{"formula": "GeSe", "case": "sheet", "xc": "GGA-PBEsol", "lattice constant a [Å]": 3.941, "lattice constant b [Å]": 4.052, "mean distance to the nearest neighbour [Å]": 2.506, "height between the outermost atoms [Å]": 2.651, "shortest distance from Ge to its first shell of neighbours [Å]": 2.506, "longest distance from Ge to its first shell of neighbours [Å]": 2.669}
{"formula": "Ca₂CrReO₆", "sg": "Fm3̄m", "case": "at the lattice parameters of Sr₂CrReO₆", "xc": "LDA (VWN)", "remark": "doubtful", "magnetic moment [μB per atom]": 0.1}
{"formula": "NbN", "sg": "P63mc", "xc": "GGA-PBE", "density of states within about 0.2 eV of the Fermi level [states/eV per atom]": 0.297, "mean Fermi velocity [10⁵ m/s]": 3.189, "energy relative to the P63/mmc structure [meV/atom]": 359.8}
{"formula": "MoSe2", "case": "sheet", "xc": "GGA-PBEsol", "lowest optical phonon at the zone centre (negative if imaginary) [cm⁻¹]": 167.8}
{"formula": "Pb2SnTiO6", "sg": "Fm-3m", "case": "-0.75% biaxial strain in the (001) plane", "xc": "PBEsol+U", "volume [Å³ per atom]": 13}
{"formula": "orthorhombic BaCl₂", "sg": "Pnma", "xc": "PET-OMat-S (machine-learned potential)", "volume [Å³ per atom]": 31, "measured": "volume 29.24 Å³/atom (diffraction)"}
{"formula": "rock salt YAs", "sg": "Fm3̄m", "case": "-2.25% strain applied along the [001] axis", "xc": "GGA-PBEsol", "volume [Å³ per atom]": 23, "measured": "unstrained YAs (Fm-3m): volume 24.21 Å³/atom (diffraction)"}
{"formula": "G-phase Mg₆Ni₁₆Ge₇", "xc": "GGA-PBE", "magnetic moment [μB per atom]": 0.0}
{"formula": "SnSiS₂Se₂", "case": "atomically thin sheet", "xc": "GGA-PBE", "remark": "doubtful", "ionization energy [eV]": 6.0}
{"formula": "KNaHI", "sg": "P4mm", "xc": "GGA-PBE", "volume [Å³ per atom]": 33}
{"formula": "YPbPS", "sg": "P4/mmm", "case": "-1.2% biaxial strain in the (001) plane", "xc": "r²SCAN", "remark": "doubtful", "density of states within about 0.2 eV of the Fermi level [states/eV per atom]": 0.037}
{"formula": "B1 ZnO", "case": "under biaxial strain of +1% in the (001) plane", "xc": "rigid-ion Morse (force field)", "lowest optical phonon at the zone centre (negative if imaginary) [cm⁻¹]": 292.5}